First-principles data

In the lab, LaOs4Sb12 (Im-3) shows a Debye temperature of 270 K (single crystal, calorimetric, relaxation calorimetry). With RPBE, we obtain for LaOs$_4$Sb$_{12}$ [Im$\bar{3}$] a compressional wave velocity v$_p$ of 4.21 km/s, a transverse sound velocity v$_t$ of 2.38 km/s and a θ$_D$ of 267 K.
Experimentally, Pd2HfAl (Fm-3m) has a Debye temperature of 177 K (cubic Heusler, calorimetric, heat capacity). Calculations on L21 Pd$_2$HfAl with OFR2 yield a compressional wave velocity v$_p$ of 4.32 km/s, a transverse sound velocity v$_t$ of 1.39 km/s and a θ$_D$ of 187 K.
With SCAN, we obtain for chromium tetraphosphide (CrP$_4$) [C2/c] a μ$_{spin}$(Cr) of 1.96 Bohr magnetons.
Measurements on Cr2(SO4)3 (R-3) find a = 8.124, c = 21.944 Å (diffraction). With DFT-LDA, we obtain for chromium(III) sulfate (Cr$_2$(SO$_4$)$_3$) [R$\bar{3}$] a lattice constant a of 8.021 Å and a c-axis lattice parameter of 21.743 Å.
Measurements on TlBr (Pm-3m) find a zone-centre LO phonon of 101 cm⁻¹ (infrared reflectivity oscillator fit). Calculations on CsCl-type thallium bromide with HSEsol yield a highest vibrational frequency at Γ including longitudinal-transverse optical splitting of 111 cm-1 and a zone-center LO phonon frequency of 111 cm-1.
Calculations on Ti$_2$GaN MAX phase with BEEF-vdW yield a ΔH$_f$ of -1.15 eV per atom.
In the lab, SrClF (P4/nmm) shows a bulk modulus of 53.7 GPa. Calculations on matlockite-type strontium fluorochloride with r2SCAN meta-GGA yield a bulk modulus B$_0$ of 54 GPa.
Calculations on scheelite lithium gadolinium fluoride with vdW-DF2 yield a ΔH$_f$ of -4.04 eV per atom.
Experimentally, CdSnAs2 (I-42d) has a formation enthalpy of -60.7 kJ/mol. With r2SCAN meta-GGA, we obtain for chalcopyrite cadmium tin arsenide a ΔH$_f$ of -0.20 eV per atom.
Experimentally, RbI (Fm-3m) has a = 7.34 Å (298 K). With BLYP, we obtain for B1 rubidium iodide a lattice constant a of 7.660 Å.
Calculations on VAu2 [Cmcm] with optB88-vdW yield a ΔH$_f$ of -0.05 eV per atom.
In the lab, FeF2 (P42/mnm) shows a bulk modulus of 100 GPa. With RPBE, we obtain for rutile-type iron(II) fluoride a bulk modulus B$_0$ of 81 GPa.
Calculations on BaCuTeF [P4/nmm] with r2SCAN meta-GGA yield a ΔH$_f$ of -2.14 eV per atom.
When ZnSiP2 (I-42d) is measured, the electronic permittivity is 9.26 (in the basal plane, 300 K, infrared reflectivity). With r²SCAN0, we obtain for chalcopyrite ZnSiP2 [I-42d] an ε$_{inf}$ of 8.34.
Experimentally, KBr (Fm-3m) has a volume of 35.94 Å³/atom (diffraction). Calculations on B1 potassium bromide with vdW-DF3-opt2 yield a mean atomic volume of 34.9 Å³ per atom.
Calculations on spinel FeV$_2$O$_4$ with RPBE yield a computed band gap of 0.00 eV.
Experimentally, BaIrO3 (Pm-3m) has a = 4.101 Å (diffraction). Calculations on BaIrO3 [Pm-3m] with BEEF-vdW yield a lattice constant a of 4.080 Å.
As measured, Mg2Ge (Fm-3m) has a refractive index of 3.73. Calculations on antifluorite magnesium germanide [Fm$\bar{3}$m] (on the r2SCAN structure) with r²SCAN with independent particles and G0W0's gap (remark: at long wavelengths) yield a refractive index n of 3.54 and a refractive index anisotropy (Δn) of 0.000.
With PET-OMATPES (a learned potential that was trained on r²SCAN), at its own relaxed structure and not DFT's, we obtain for HfAu$_2$ [I4/mmm] a ΔH$_f$ of -0.61 eV per atom.
With r²SCAN0, we obtain for C15 LaRu2 [Fd-3m] a magnetization M of 0.73 Bohr magnetons per atom.
As measured, Cd3As2 (I41/acd) has a formation enthalpy of -41.84 kJ/mol (298.15 K). With r2SCAN meta-GGA, we obtain for cadmium arsenide (Cd$_3$As$_2$) [I4$_1$/acd] a ΔH$_f$ of -0.19 eV per atom.
Experimentally, ScAl2 (Fd-3m) has a formation enthalpy of -141.6 kJ/mol (reaction calorimetry). Calculations on C15 ScAl$_2$ with DFT (PBEsol) yield a ΔH$_f$ of -0.49 eV per atom.
With optB86b-vdW, we obtain for hexagonal yttrium manganite [P6$_3$cm] a ΔH$_f$ of -2.86 eV per atom.
Measurements on Ni2SiO4 (Fd-3m) find a volume of 9.30 Å³/atom (293 K, diffraction). Calculations on γ-nickel orthosilicate with BEEF-vdW yield a mean atomic volume of 9.7 Å³ per atom.